r²SCAN gives Sc2MgHf (P-6m2) a volume per atom of 23.9 Å^3/atom.
r²SCAN predicts that Ti20Ta4C12N (P-3m1, trigonal) has a volume per atom of 13.0 Å^3/atom.
r²SCAN gives HfZr4N6 (Cmcm, orthorhombic) a volume per atom of 12.2 Å^3/atom.
r2SCAN+rVV10 gives Bi3AsTe6 (R3m, rhombohedral) a volume per atom of 33.4 Å^3/atom.
r²SCAN gives CaIn5O8 (P4332, cubic) a volume per atom of 14.1 Å^3/atom.
r²SCAN gives Cu3Al (P4/nmm, tetragonal) a volume per atom of 12.4 Å^3/atom.
r2SCAN+rVV10 predicts that Hg8Cd7NbTe8S8 (P1) has a volume per atom of 29.8 Å^3/atom.
r²SCAN predicts that Cs3AuSi4 (Pmmn, orthorhombic) has a volume per atom of 35.5 Å^3/atom.
r2SCAN+rVV10 gives AgTaF6 (Fm-3m, cubic) a volume per atom of 20.3 Å^3/atom. In experiments on AgTaF6 (P42/mcm), the volume is 14.98 Å³/atom (diffraction).
r2SCAN+U gives LiMn4O8 (Cm, monoclinic) a volume per atom of 10.5 Å^3/atom. As measured, LiMn4O8 (P213) has a volume of 10.42 Å³/atom (293 K, diffraction).
r2SCAN+rVV10 predicts that Cs2Bi4Se7 (P21/m, monoclinic) has a volume per atom of 33.1 Å^3/atom.
HSEsol gives N-phase NaNbO3 a volume per atom of 11.7 Å^3/atom. When it is measured, the volume is 11.93 Å³/atom (84 K, diffraction).